DFT results

Au3In2Ag (C2/m), at 2 GPa by r2SCAN => atomic volume 19 Å³/atom
CdZn2Te3 (P63mc) by PBEsol => ΔEf -0.4 eV per atom
ordered In0.25Ga0.75P (R3m, #160), +1.2% uniaxial strain parallel to [1-100] by LDA => electron effective mass 0.11 m0
ordered PbS0.375Se0.625 (C2/m, #12) by r2SCAN => computed Eg (direct) 0.657 eV
B2 thallous chloride by PBE => volumetric mass density 6.747 g/cm³, average nearest-neighbor distance 3.372 Å, length of lattice vector a 3.894 Å, shortest Tl nearest-neighbor distance 3.372 Å; vs observed: density 7.018 g/cm³ (CsCl type, 298 K, X-ray density), a = 3.84 Å (CsCl type, 298 K)
lead dibromide (R-3m, #166) by r2SCAN0 => computed bandgap energy 4.3 eV; vs observed: PbBr2 (Pnma): band gap 4.23 eV (from exciton spectrum)
ScSnSe2I (I-4m2) by PBE => orientationally averaged effective hole mass (harmonic average) 0.320 m0, VRH shear modulus G 11.52 GPa, E_Hill 31.31 GPa, C11 47.77 GPa, C12 33.85 GPa
potassium lead copper chloride (K2PbCuCl6) (Fm-3m, #225) by PBEsol => atomic volume 27 Å³/atom
4H-SiC (P63mc), +4.5% biaxial strain in the (0001) plane by PET-OMat-S (machine-learned potential) => elastic strain energy 67.98 meV atom⁻¹, average in-plane normal stress (+ tensile, − compressive) 20.84 GPa
titanium niobium carbide (TiNbC2) (R-3m, #166) by PBEsol => atomic volume 10 Å³/atom
copper indium tin phosphide (CuInSn2P4) (I-4, #82), +1.2% uniaxial strain parallel to [001] by PBEsol => atomic volume 23 Å³/atom
HgBrI (P-4m2, #115) by LDA => ΔEf -0.7 eV per atom
Sc5In2GaN8 (Cm), +0.75% uniaxial strain along [100] by PBEsol => distance from N to its farthest first-shell neighbor 2.345 Å, ⟨ε⊥⟩ -0.150 %
Li-La-Ag compound LiLaAg2 (P4/mmm, #123) by PBE => C13 33.32 GPa, C33 47.00 GPa, C44 21.95 GPa, ν_VRH 0.329, longitudinal sound velocity vl (polycrystalline) 3.089 km s⁻¹, S-wave velocity of the polycrystalline material 1.560 km s⁻¹
Au8S (Immm) by MACE-MPA-0 (machine-learned potential) => atomic volume 20 Å³/atom
Sn5C3Ge2 (R3m) by PBE => volumetric mass density 6.026 g/cm³, average nearest-neighbor distance 2.378 Å, length of lattice vector a 3.606 Å, cell parameter along the c axis 56.87 Å, mean radius of the first coordination shell around the tin site 2.744 Å
ordered In1.5Ga0.5S3 (R3, #146) by PBE+D3(BJ) => electron effective mass 0.07 m0
Al3PAs2 (P3m1, #156), under biaxial strain of +1% in the (0001) plane by PBE0 => computed bandgap energy 2.9 eV
PbGeS2 (Pmc21, #26), -1.5% uniaxial strain parallel to [100] by r2SCAN+rVV10 => orientationally averaged effective hole mass (harmonic average) 3.200 m0
ordered Ge0.5Si2.5N4 (I-4, #82), under biaxial strain of -0.8% in the (001) plane by PBE => atomic volume 10 Å³/atom
PbSi3C2Ge2 (Cmm2) by rev-vdW-DF2 => N(E) within ~0.2 eV of EF 0.268 states/eV per atom
Co-Fe compound CoFe (P-6m2, #187) by PBE (remark: not the ground state) => N(E) within ~0.2 eV of EF 1.505 states/eV per atom, spin polarisation near the Fermi level -68.17 %, largest atomic spin magnetic moment 2.431 μ_B; vs observed: CoFe (Pm-3m): ordered moment 2.9 μB (for Fe)
ruthenium monosilicide (F-43m, #216) by PBEsol (remark: doubtful: it includes the strain energy of another functional's geometry) => ΔEf 0.4 eV per atom; vs observed: RuSi (phase not stated): formation enthalpy -67 kJ/mol (298 K)
Mo-Cu compound MoCu (P4/mmm, #123) by PBE => elastic Debye temperature θD 330.7 K
InAsNi2O6 (R3, #146) by PBE => computed Eg (direct) 0.436 eV
tantalum manganese cobalt carbide (Ta6MnCoC8) (C2/m, #12) by MACE-MPA-0 (machine-learned potential) => atomic volume 10 Å³/atom
indium metal (Pm-3m, #221) by PBEsol => atomic volume 27 Å³/atom; vs observed: In (I4/mmm): volume 25.49 Å³/atom (diffraction)
magnesium zinc bismuth sulfide (MgZn3Bi2S) (P4/mmm, #123) by PBE (remark: without LO-TO splitting) => ω_max(Γ) 254 1/cm
Pb2TiSnO6 (Pmm2), -1% biaxial strain in the (001) plane by SevenNet-0 (machine-learned potential) => elastic strain energy 0.831 meV atom⁻¹, average in-plane normal stress (+ tensile, − compressive) -0.280 GPa
lithium lead hydride (LiPbH3) (Pm-3m, #221), in the unit cell of LiBaH3 by LDA => bulk modulus K 29 GPa
Al6C3As2 (R-3m) by PBE => ΔEf 0.0 eV per atom
zinc-blende GaAs (F-43m) by PBEsol => VRH shear modulus G 43.26 GPa, E_Hill 107.5 GPa, C11 109.8 GPa, C12 49.59 GPa, C44 55.17 GPa; vs observed: shear modulus 46.6 GPa, Young's modulus 117 GPa, C11 118.8 GPa (single crystal, 298 K, adiabatic), C12 53.8 GPa (cubic, single crystal), C44 59.4 GPa (zinc blende)